First-principles data

crystal & symmetry & experiment & method & result \\
\hline
Rb2ZnFe2S4 & P42/nnm & - & r2SCAN & max. AM spin splitting 0.22 eV; average altermagnetic spin splitting 0.084 eV; energy of the lowest non-altermagnetic order relative to the lowest altermagnetic order 0.2 meV per magnetic atom \\
BaTa₂O₆ & Pbam, no. 55 & - & r2SCAN & total magnetic moment per atom 0.0 μB/atom \\
KMnF₄ & R-3, no. 148 & KMnF4 (P21/c): ordered moment = 2.83 μB (for Mn, 1.5 K, neutron powder diffraction) & r²SCAN+U & largest local moment 3.24 Bohr magnetons; magnetic polarization J 0.51 T; E(lowest non-FM order) − E(FM) 21 meV per magnetic atom \\
SrSi & P2₁/c, no. 14 & - & r2SCAN & total magnetic moment per atom 0.0 μB/atom \\
Ta₂WSi₆ & C222, no. 21 & - & r2SCAN & total magnetic moment per atom 0.0 μB/atom \\
Ti₂Te₃I & P-3m1, no. 164 & - & r²SCAN+rVV10 & largest local moment 0.62 Bohr magnetons; magnetic polarization J 0.07 T; magnitude of the spin polarisation of the Fermi-level density of states 79 %; E(lowest non-FM order) − E(FM) 3 meV per magnetic atom \\
CeAlSi₂ & P-3m1, no. 164 & - & r2SCAN & formation enthalpy -0.5 eV/atom \\
LuOs₂Ge & Fm-3m, no. 225 & - & r2SCAN & atomic volume 16 Å3/atom \\
UPS & Imma & - & r2SCAN & ρ 8.22 g/cm^3; E_hull (compound itself excluded from the hull) -88 meV per atom; atomisation energy per atom 5.43 eV/atom; total DOS at the Fermi energy 0.51 per eV per atom \\
RbAgPd₂F₆ & Pmn2₁, no. 31 & - & r2SCAN & formation enthalpy -1.7 eV/atom \\
Cr5F12 & C2/m & - & r²SCAN+U & ρ 3.23 g/cm^3; E_hull (compound itself excluded from the hull) 63 meV per atom \\
MgZnGeSe₄ & I-4, no. 82 & - & r²SCAN+rVV10 & atomic volume 26 Å3/atom \\
Mn(AsF₆)₂ & I-42d, no. 122 & - & r²SCAN+U & atomic volume 14 Å3/atom \\
Cu₂SnS₃ & Cc, no. 9 & - & HSE06 & computed Eg^dir 0.57 eV \\
Li₂MgGeS₄ & Pc, no. 7 & - & HSE06 & computed band gap 4.0 eV \\
CsMoCl6 & R-3m & - & r2SCAN & ρ 3.02 g/cm^3 \\
AgAuF₄ & I4/mcm, no. 140 & - & r2SCAN & total magnetic moment per atom 0.0 μB/atom \\
K₂NaP & P6₃/mmc, no. 194 & - & GW (G0W0@r²SCAN) & computed band gap 1.3 eV \\
NaH₂BCO₅ & P2₁, no. 4 & - & DD-r²SCANH & difference between the lowest direct and fundamental band gaps (E_dir − Eg) in DD-r2SCANH 0.18 eV \\
Li₂Hf₂CN₂ & R-3m, no. 166 & - & r2SCAN & atomic volume 11 Å3/atom \\
K₇Cu₂F₁₁ & Amm2, no. 38 & - & r2SCAN & ρ 3.02 g/cm^3; E_hull (compound itself excluded from the hull) 70 meV per atom; atomisation energy per atom 3.77 eV/atom \\
Ba2BeBiN & P42/m & - & r²SCAN+rVV10 & ρ 4.27 g/cm^3; E_hull (compound itself excluded from the hull) 320 meV per atom; atomisation energy per atom 4.00 eV/atom \\
(NO2)VF6 & Cmmm & - & r²SCAN+rVV10 & total magnetic moment per atom 0.0 μB/atom \\
LuAuSi & P-6m2, no. 187 & - & PBE & formation enthalpy -0.8 eV/atom \\